Simulation summary

At the DFT-r2SCAN level, molybdenum manganese boride (MoMn2B4) [No. 71] shows a distance between nearest boron atoms of 1.78 Å, a NN Mn–B separation of 2.14 Å and a NN Mo–B separation of 2.34 Å.
At the DFT-r2SCAN level, calcium palladium silicide (CaPd3Si2) [No. 12] shows a mean Bader atomic volume of calcium of 13.0 Å³, a mean Bader atomic volume of palladium of 19.3 Å³ and a mean Bader atomic volume of silicon of 15.0 Å³.
According to r²SCAN+U, BaFe3(PO4)3 [No. 74] has a per-atom electron population of the occupied O(2p) states of 5.1 and a barycentre of the filled part of the O 2p band referenced to the valence band edge E_v of -4.69 eV.
At the r²SCAN+U+rVV10 level, BaCoBr4 [I41/amd] shows a main component V_zz of the EFG tensor at Ba of -1.86 ×10²¹ V/m², an electric field gradient asymmetry η at the barium nucleus of 0.00, a magnitude of the Ba quadrupole coupling constant of 10.6 MHz, a highest-frequency Ba NQR line of 5.31 MHz, a main component V_zz of the EFG tensor at Co of -1.70 ×10²¹ V/m² and an electric field gradient asymmetry η at the cobalt nucleus of 0.00.
According to DFT-r2SCAN, the Zr-Rh-Pd compound Zr4Rh3Pd [No. 6] has an ε_1 at 633 nm of 4.0 and an ε_2 at 633 nm of 21.
According to r²SCAN+rVV10, barium rhodium antimonide (Ba2RhSb) [No. 38] has a bulk resistivity times mean free path along the axis where the product is largest of 137 ×10⁻¹⁶ Ω m².
At the DFT-r2SCAN level, vanadium nickel boride (VNiB2) [No. 62] shows a magnitude of the Ni quadrupole coupling constant of 9.23 MHz and a highest-frequency Ni NQR line of 4.86 MHz.
At the DFT-r2SCAN level, the Fe-Co-Rh compound FeCoRh2 [No. 123] shows a cell volume per atom of 13 Å³/atom.
According to DFT-r2SCAN, terbium yttrium sulfide (TbY3S6) [No. 11] has an electron DOS mass m_de of 0.93 m_e, an effective density of states at the conduction band edge at 300 K of 2.2e+19 cm^-3, an energy distance from the lowest conduction band to the next of 0.53 eV, a hole effective mass m_h* of 0.80 m_e, a density of states effective mass of holes of 1.1 m_e and an effective density of states for holes at T = 300 K of 3.1e+19 cm^-3.
At the DFT-HSE06 level, NiP2O7 [C2] shows a magnitude of the largest Ni magnetic moment within atomic spheres of 1.78 μB and a magnitude of the largest O magnetic moment within atomic spheres of 0.29 μB.
At the DFT-r2SCAN level, Sc4Ir5Ga [P4/mmm] (remark: metallic, and in good metals electrons carry most of the heat) shows a Pugh's ductility index (B/G) of 2.47, a longitudinal sound velocity of 4.84 km s⁻¹, a transverse speed of sound of 2.48 km s⁻¹, a Debye velocity of 2.78 km s⁻¹, a Θ_D of 328 K and a minimal lattice thermal conductivity (k_min) of 0.86 W/(m·K).
At the DFT-r2SCAN level, the Ti-Ta-Nb compound TiTa2Nb6 [No. 12] shows a partial DOS of Ti 3d states at E_F per eV and Ti atom of 1.68, a partial DOS of Ta 5d states at E_F per eV and Ta atom of 1.09 and a partial DOS of Nb 4d states at E_F per eV and Nb atom of 1.10.
At the r²SCAN shifted to the HSE06 gap + spin-orbit coupling level, the Na-Mg-Bi compound NaMgBi [No. 129] shows a calculated excess of the optical onset over the energy gap of 0.27 eV, a photon energy at which the direct absorption coefficient reaches 10 μm⁻¹ of 1.65 eV, a 589 nm absorption coefficient due to k-conserving transitions of 18 per μm and a theoretical maximum power conversion efficiency of a 0.5 μm thick solar cell from direct absorption of 1.1 %.
At the DFT-HSE06 level, KCa3SbO6 [No. 167] shows a calculated minimum direct band gap of 4.93 eV, a calculated band gap including spin-orbit coupling of 4.81 eV and a calculated spin-orbit-corrected direct band-gap energy of 4.93 eV.
According to DFT-r2SCAN, the Y-Ag-Ga compound Y5Ag2Ga2 [No. 64] has an average Bader charge of Y of 1.54 e, an average Bader charge of Ag of -1.85 e and an average Bader charge of Ga of -2.00 e.
At the DFT-HSE06 level, C9H18Cl4N3O2P3 [No. 2] shows a calculated minimum direct band gap of 5.86 eV and a calculated band gap including spin-orbit coupling of 5.86 eV.
According to r²SCAN+rVV10, C20H22Mo2N2O8 [P-1] has a formation energy per atom of -0.4 eV atom⁻¹.
At the DFT-r2SCAN level, the Mg-Ir-Zn compound Mg6Ir3Zn [No. 12] shows a main component V_zz of the EFG tensor at Zn of -14.2 ×10²¹ V/m², an electric field gradient asymmetry η at the zinc nucleus of 0.00, a magnitude of the Zn quadrupole coupling constant of 41.9 MHz and a highest-frequency Zn NQR line of 12.6 MHz.
According to DFT-r2SCAN, the Pt-Zn-Al compound Pt8ZnAl2 [No. 12] has a ⟨ε_2^inter⟩ (800–2500 nm) of 49.
As measured, YNbO4 (C2/c) has a band gap of 4.4 eV (transmittance). According to DFT-HSE06, monoclinic YNbO4 has a calculated minimum direct band gap of 5.38 eV and a calculated band gap including spin-orbit coupling of 5.24 eV.
According to r²SCAN+rVV10, Rb4Pm3TmS8 [R-3m] has a cell volume per atom of 28 Å³/atom.
At the r²SCAN+rVV10 level, La4As3Se [Pmmm] shows an average Bader charge of La of 1.65 e, an average Bader charge of As of -1.73 e and an average Bader charge of Se of -1.41 e.
At the DFT-r2SCAN level, the 121Sb Mössbauer spectrum of zirconium palladium antimonide (ZrPd7Sb2) [No. 139] shows a Sb isomer shift δ (vs. InSb) of 1.28 mm/s, an e²qQ for Sb of 2.33 mm/s, a main component V_zz of the EFG tensor at Sb of -5.31 ×10²¹ V/m² and an electric field gradient asymmetry η at the antimony nucleus of 0.00.
According to DFT-r2SCAN, Sr3Ga3Ge2SbO14 [No. 150] has a stiffness coefficient c11 of 154 GPa, a stiffness coefficient c12 of 74.8 GPa, a stiffness coefficient c13 of 77.0 GPa, a stiffness coefficient c33 of 205 GPa, a stiffness coefficient c44 of 52.1 GPa and a stiffness coefficient c14 of -6.7 GPa.
At the DFT-r2SCAN level, titanium palladium germanide (Ti2PdGe2) [No. 127] shows a formation energy per atom of -0.6 eV atom⁻¹.
As measured, HfTiO4 (columbite-type (alpha-PbO2), disordered cations, Pbcn) has a bulk modulus of 147 GPa (ceramic, 300 K, high-pressure x-ray diffraction). According to DFT-r2SCAN, hafnium titanium oxide (HfTiO4) [No. 13] has a bulk modulus −V(∂P/∂V) of 179 GPa.
According to DFT-r2SCAN, the Y-Co-In compound Y4CoIn3 [No. 123] has a magnetic moment per atom of 0.1 μB/atom.
At the r²SCAN shifted to the HSE06 gap + spin-orbit coupling level, PbGa2Cl2F6 [No. 164] shows a photon energy at which the direct absorption coefficient reaches 1 μm⁻¹ of 5.86 eV, a calculated excess of the optical onset over the energy gap of 0.06 eV, a photon energy at which the direct absorption coefficient reaches 10 μm⁻¹ of 6.14 eV, a 589 nm absorption coefficient due to k-conserving transitions of 0.00 per μm and a theoretical maximum power conversion efficiency of a 0.5 μm thick solar cell from direct absorption of 0.0 %.
At the DFT-r2SCAN level, lanthanum ruthenium silicide (LaRuSi2) [No. 11] shows a stiffness coefficient c11 of 235 GPa, a stiffness coefficient c12 of 104 GPa, a stiffness coefficient c13 of 70.1 GPa, a stiffness coefficient c22 of 165 GPa, a stiffness coefficient c23 of 80.3 GPa and a stiffness coefficient c33 of 225 GPa.
At the DFT-r2SCAN level, the La-Ga-Al compound La2GaAl [No. 38] shows a K_0 of 46 GPa.
At the DFT-r2SCAN level, RbPd(SO4)2 [No. 2] shows a calculated minimum direct band gap of 0.23 eV.
According to DFT-r2SCAN, samarium nickel antimonide (SmNiSb2) [No. 129] has an electronic density of states at the Fermi level N(E_F) of 0.57 per eV per atom.